Computed values

Q: What does a learned potential, quasi-harmonic to first order, on a structure that the potential relaxed and DFT didn't give for rhombohedral AlScMgO4 (space group R3m, No. 160)?
A: The thermal expansion coefficient along the c axis at 300 K from a machine-learned potential is 4.2 ×10⁻⁶ K⁻¹.
Experiment gives AlScMgO4 (R-3m) a linear thermal expansion coefficient of 12.64 10⁻⁶/K (along c, 273 K, high-resolution XRD).

Task: estimate the a learned potential, quasi-harmonic to first order, on a structure that the potential relaxed and DFT didn't result for β-NaFeO2-type MgSiN2.
Answer: thermal expansion coefficient along the c axis at 300 K from a machine-learned potential 3.0 ×10⁻⁶ K⁻¹
As measured, it has a linear thermal expansion coefficient of 4 10⁻⁶/K (along c, 300 K, neutron powder diffraction).

Q: What does a learned potential, quasi-harmonic to first order, on a structure that the potential relaxed and DFT didn't give for orthorhombic Al2GaN3 (space group Cmc21, No. 36)?
A: The thermal expansion coefficient along the c axis at 300 K from a machine-learned potential is 2.9 ×10⁻⁶ K⁻¹.

Q: What does a learned potential, quasi-harmonic to first order, on a structure that the potential relaxed and DFT didn't give for orthorhombic CoB (space group Pnma, No. 62)?
A: The thermal expansion coefficient along the c axis at 300 K from a machine-learned potential is 9.6 ×10⁻⁶ K⁻¹.

Q: What does a learned potential, quasi-harmonic to first order, on a structure that the potential relaxed and DFT didn't give for CuGa3P2Se2 (space group P-4m2)?
A: The thermal expansion coefficient along the c axis at 300 K from a machine-learned potential is 8.9 ×10⁻⁶ K⁻¹.

Task: estimate the a learned potential, quasi-harmonic to first order, on a structure that the potential relaxed and DFT didn't result for wurtzite CdTe (space group P63mc).
Answer: thermal expansion coefficient along the c axis at 300 K from a machine-learned potential 4.8 ×10⁻⁶ K⁻¹
Experimentally, CdTe (F-43m) has a linear thermal expansion coefficient of 4.9 10⁻⁶/K (300 K).